[r2SCAN meta-GGA] rock-salt BaS (Fm-3m), (001) surface, 12.9 Å film: theoretical band-gap energy = 2.5 eV; vs measured: bulk BaS (NaCl type, Fm-3m): band gap 3.81 eV (single crystal, 2 K, indirect, X conduction band to Γ valence band)
[HSE06@PBE] monoclinic gallium oxide(100), 17.9 Å film: theoretical band-gap energy = 4.0 eV; vs measured: bulk Ga2O3 (β, C2/m): optical gap 4.7 eV (single crystal, (100) face, UV transmission)
[HSE06@PBE] InAlSb2 (P3m1), (11-20) surface, 6.7 Å film: theoretical band-gap energy = 1.0 eV
[HSE06@PBE] Tl9SbAs2S9 (P3m1): theoretical band-gap energy = 1.9 eV
[DFT (PBE)] L10 PtNi (P4/mmm), (110) surface, 3.8 Å film: theoretical band-gap energy = 0.0 eV; vs measured: bulk Pt0.5Ni0.5 (alloy, disordered fcc, Fm-3m): band gap 0 eV (a metal, no gap)
[DFT (PBE)] orthorhombic Cu2NiSn intermetallic (Pmn2_1), (100) surface, 6.4 Å film: theoretical band-gap energy = 0.0 eV
[DFT (PBE)] monoclinic NbAsBr (Cm): theoretical band-gap energy = 0.0 eV
[DFT (PBE)] rhombohedral Al2AsSb(11-20) (R3m), 8.5 Å film: theoretical band-gap energy = 0.9 eV
[PBE+D3] rhombohedral Zn2PI (R3m), atomically thin sheet, 2 layers: theoretical band-gap energy = 1.0 eV
[HSEsol] ScInN2 (R-3m), (11-20) surface, 9.9 Å film: theoretical band-gap energy = 1.3 eV
[DFT (PBE)] tetragonal strontium hydride bromide (SrHBr) (P4/nmm), (100) surface, 12.5 Å film: theoretical band-gap energy = 3.7 eV
[HSE06@PBE] orthorhombic GeSnSi2O8 (Pmmm): theoretical band-gap energy = 3.7 eV
[revPBE+D3(BJ)] tetragonal Rb2ClI(110) (P4/mmm), 11.7 Å film: theoretical band-gap energy = 4.0 eV
[DFT (PBEsol)] C14 Laves phase Co2Ta(10-10), 4.1 Å film: theoretical band-gap energy = 0.0 eV
[DFT (PBEsol)] monoclinic Ga2Cd3GeO8 (Cm): theoretical band-gap energy = 0.5 eV
[HSE06@PBE] stishovite (silica), (110) surface, 8.9 Å film: theoretical band-gap energy = 5.6 eV; vs measured: bulk SiO2 (P42/mnm): optical gap 8.75 eV (single crystal, 290 K, optical absorption threshold)
[HSE06@PBE] Ga2TeSe (P3m1), sheet, 2 layers: theoretical band-gap energy = 1.6 eV; vs measured: GaTe0.5Se0.5 (alloy, monoclinic, C2/m): band gap 1.8 eV (nanostructure, photoluminescence)
[HSE06@PBE] cubic LiNaSiH6(110) (F-43m), 5.0 Å film: theoretical band-gap energy = 3.2 eV
[HSE06@PBE] CsCl-type cesium bromide(110) (Pm-3m), 15.0 Å film: theoretical band-gap energy = 5.1 eV; vs measured: bulk CsBr (Pm-3m): band gap 7.3 eV
[HSE06 hybrid DFT] orthorhombic titanium dioxide (TiO2) (Pnma): theoretical band-gap energy = 4.5 eV; vs measured: TiO2 (anatase, I41/amd): band gap 3.2 eV (bulk value)
[RPBE] cubic manganese (Mn) (Fm-3m) (remark: doubtful): theoretical band-gap energy = 0.0 eV; vs measured: Mn (P4132): band gap 0 eV (a metal, no gap)
[DFT (PBE)] zinc-blende gallium antimonide (F-43m): theoretical band-gap energy = 0.3 eV; vs measured: band gap 0.72 eV (cubic, 300 K)
[DFT (PBEsol)] orthorhombic Li2CPN (Fmm2): theoretical band-gap energy = 2.1 eV
[HSE03] orthorhombic titanium tungsten oxide (TiWO5) (Pmn2_1), (100) surface, 3.8 Å film: theoretical band-gap energy = 4.0 eV